First-principles data

When F2Mg in No. 205 is calculated with DFT-PBEsol (remark: without LO-TO splitting), the ω_max(Γ) is 459 1/cm. In the lab, F2Mg (rutile, P42/mnm) shows a highest zone-centre phonon of 511.2 cm⁻¹ (single crystal, 300 K, Raman spectroscopy). We ran PET-MAD-S 1.6 (machine-learned potential) on AlBr2P2Sb in No. 10 (remark: without LO-TO splitting) and found that its ω_max(Γ) is 460 1/cm.